Computed values

At the LDA level, GaAl4N2P3 [I-4m2] (-1.6% biaxial strain in the (001) plane) shows an energy relative to the unstrained cell of 4.129 meV/atom and a mean in-plane stress, positive in tension of -2.678 GPa. According to r2SCAN+D3(BJ)-ATM, rhombohedral ZnHfO$_{3}$ [R3c] (constrained to the ZnGeO$_{3}$ lattice) has a static dielectric constant of 12.7. According to mBJ, cubic LiCuTe [F-43m] has a calculated smallest direct gap of 1.892 eV. According to SevenNet-0 (machine-learned potential), tetragonal YAg$_{5}$Sb [P4/mmm] (remark: doubtful: it relaxed to a cell whose proportions differ from the given one's by over 8%) has a formation energy of -0.08 eV per atom. At the r2SCAN+rVV10+SOC level, tetragonal PtZnAu$_{2}$ [I4/mmm] (remark: doubtful: it includes the strain energy of another functional's geometry) shows a formation energy of -0.22 eV per atom. At the B1WC level, In2SnTe3S2 [P1] (remark: doubtful: it includes the strain energy of another functional's geometry) shows an energy of mixing from In2SnS5 and In2SnTe5 in the P1 structure of 30.05 meV/atom. At the PBEsol level, trigonal In$_{2}$GaN$_{3}$ [P-3m1] (at 15 GPa) shows a lowest optical phonon at the zone centre (negative if imaginary) of 123.7 cm⁻¹, a mean lattice thermal conductivity at 300 K of 11.76 W/(m K), a lattice thermal conductivity across the c axis at 300 K of 10.99 W/(m K), a lattice thermal conductivity along the c axis at 300 K of 13.29 W/(m K) and a mean lattice thermal conductivity at 300 K with a single isotope of each element of 11.80 W/(m K). At the PET-MAD-S 1.6 (machine-learned potential) level, tetragonal LuZnAsO [P4/nmm] shows a bulk modulus of 82 GPa. According to r2SCAN+D3(BJ), monoclinic TaNbCSe$_{2}$ [C2/m] has a density of states within about 0.4 eV of the Fermi level of 0.217 states/eV per atom, a highest zone-centre vibration of the computed cell of 611.9 cm⁻¹ and an energy of mixing from Nb2CSe2 and Ta2CSe2 in the R-3m structure of -2.054 meV/atom. According to PBEsol, orthorhombic Ba$_{2}$NiCu [Amm2] (constrained to the Ba$_{2}$PtCu lattice) has a phonon-limited resistivity at 300 K of 50.5 μΩ cm. According to PBEsol+SOC, MnFe2Al [Fm-3m] (remark: not the ground state) has a magnetic moment of 1.26 μB per atom. Experimentally, it has a saturation moment per atom of 0.33 μB (spontaneous magnetisation). According to LDA (VWN), 2H-VSe2 [P63/mmc] has a magnetic moment of 0.23 μB per atom. According to r2SCAN, triclinic MgGa$_{2}$Se$_{2}$Te$_{2}$ [P1] has a calculated smallest direct gap of 2.073 eV. According to GFN1-xTB (tight binding), B3N2P [I-4m2] (+3% uniaxial strain along [100]) has a calculated band gap of 3.28 eV. At the PBEsol+D3 level, chalcopyrite copper aluminum sulfide (at 2 GPa) shows a calculated band gap of 1.87 eV. When CuAlS2 (chalcopyrite, I-42d) at ambient pressure is measured, the band gap is 3.5 eV (298 K). According to r2SCAN+D3(BJ), Y4Se3SCl4 [Fmm2] has a lowest optical phonon at the zone centre (negative if imaginary) of 62.72 cm⁻¹.